Computed values

According to DFT (PBEsol), Sn2Hg2ZnS5 [R3m] (remark: without LO-TO splitting) has a top optical phonon of 300 cm-1. At the rVV10 level, Al4Se3S3 [Cm] (uniaxial [001] strain of +0.5%) (remark: without LO-TO splitting) shows a top optical phonon of 481 cm-1. At the MACE-MPA-0 (machine-learned potential) level, BaCuSn3 [I4mm] (remark: without LO-TO splitting) shows a top optical phonon of 165 cm-1. At the DFT (PBEsol) level, LaPdGe2Si [I4mm] ((100) in-plane biaxial strain of +2%) (remark: without LO-TO splitting) shows a top optical phonon of 335 cm-1. At the GFN1-xTB (tight binding) level, Pb5Se4Te [R-3m] (remark: without LO-TO splitting) shows a top optical phonon of 191 cm-1. According to DFT (r2SCAN), ilmenite-type zinc tin trioxide (uniaxial [0001] strain of +3.6%) (remark: without LO-TO splitting) has a top optical phonon of 621 cm-1. At the DFT (r2SCAN) level, CaCdZn2S4 [Amm2] (remark: without LO-TO splitting) shows a top optical phonon of 322 cm-1. At the hybrid DFT (HSE06) level, Ni4HgSb [C2/m] (remark: without LO-TO splitting) shows a top optical phonon of 232 cm-1. According to rVV10, SnTiSe2Te2 [P3m1] (remark: without LO-TO splitting) has a top optical phonon of 247 cm-1. According to DFT (PBEsol), YRh2Zn3 [P6/mmm] (remark: without LO-TO splitting) has a top optical phonon of 268 cm-1. At the DFT (PBEsol) level, Mg2ZnO3 [Immm] (+2.4% shear strain between [010] and [100]) (remark: without LO-TO splitting) shows a top optical phonon of 489 cm-1. At the GAM level, AlHBr [Immm] (on the lattice of TlHBr) (remark: without LO-TO splitting) shows a top optical phonon of 4411 cm-1. According to SevenNet-0+D3(BJ) (machine-learned potential), CS14 [R-3m] (at 1.5 GPa) (remark: without LO-TO splitting) has a top optical phonon of 1371 cm-1. At the DFT (r2SCAN) level, CGe2Si2 [R3m] (remark: without LO-TO splitting) shows a top optical phonon of 728 cm-1. At the SevenNet-0 (machine-learned potential) level, ZrNbAlC [P-3m1] (remark: without LO-TO splitting) shows a top optical phonon of 539 cm-1. At the DFT (PBEsol) level, scheelite-type yttrium vanadate ((100) in-plane biaxial strain of -1%) (remark: without LO-TO splitting) shows a top optical phonon of 839 cm-1. In the lab, unstrained YVO4 (I41/a) shows a highest zone-centre phonon of 829.4 cm⁻¹ (Raman scattering). At the EAM (force field) level, TaW3 [Immm] ((001)-plane biaxial strain: +2%, cell clamped out of plane) (remark: without LO-TO splitting) shows a top optical phonon of 208 cm-1. At the MACE-MPA-0+D3(BJ) (machine-learned potential) level, Rb2K2Sr3CaBi4 [Fmm2] (remark: without LO-TO splitting) shows a top optical phonon of 158 cm-1. At the DFT (PBEsol) level, GaAl2P2Sb [I-4m2] (remark: without LO-TO splitting) shows a top optical phonon of 413 cm-1. According to DFT (PBEsol), CSi9 [R3m] (remark: without LO-TO splitting) has a top optical phonon of 723 cm-1. According to MACE-MPA-0+D3(BJ) (machine-learned potential), AlInSi2S6 [Cm] (uniaxial [100] strain of +1.2%) (remark: without LO-TO splitting) has a top optical phonon of 501 cm-1. According to DFT (r2SCAN), MgRh2NiC [P4/mmm] (-1.6% biaxial strain in the (110) plane) (remark: without LO-TO splitting) has a top optical phonon of 601 cm-1. According to DFT (PBEsol), K4H2ClBr [P2/m] (+3% biaxial strain in the (001) plane) (remark: without LO-TO splitting) has a top optical phonon of 568 cm-1. According to DFT (PBEsol), Rb2Sc2F4Br3Cl [I4mm] ((001)-plane biaxial strain: -4.5%, cell clamped out of plane) (remark: without LO-TO splitting) has a top optical phonon of 708 cm-1. At the GFN1-xTB (tight binding) level, Mo2W2Se7S [Cm] (remark: doubtful: it relaxed to a cell whose proportions differ from the given one's by over 8%; without LO-TO splitting) shows a top optical phonon of 352 cm-1. At the r2SCAN+D3(BJ)-ATM level, Ba3B2Ti3O12 [P-62m] (remark: without LO-TO splitting) shows a top optical phonon of 1333 cm-1. According to DFT (r2SCAN), Hf2HgI2Br2 [C2/m] (remark: without LO-TO splitting) has a top optical phonon of 194 cm-1. At the PET-OMat-S (machine-learned potential) level, Sr2AuSb [Amm2] (remark: without LO-TO splitting) shows a top optical phonon of 128 cm-1. At the DFT (PBEsol) level, BaMgCu2P2 [P-3m1] (-1% biaxial strain in the (11-20) plane) (remark: without LO-TO splitting) shows a top optical phonon of 292 cm-1. At the MACE-MPA-0 (machine-learned potential) level, Cu2AgZn [P4/mmm] (remark: without LO-TO splitting) shows a top optical phonon of 192 cm-1. According to DFT (PBEsol), Zn2STe [R3m] (+3.6% shear deformation between [0001] and [1-100]) (remark: without LO-TO splitting) has a top optical phonon of 322 cm-1. According to r2SCAN+D3(BJ)-ATM, SrPtO3 [Cmcm] (remark: without LO-TO splitting) has a top optical phonon of 643 cm-1.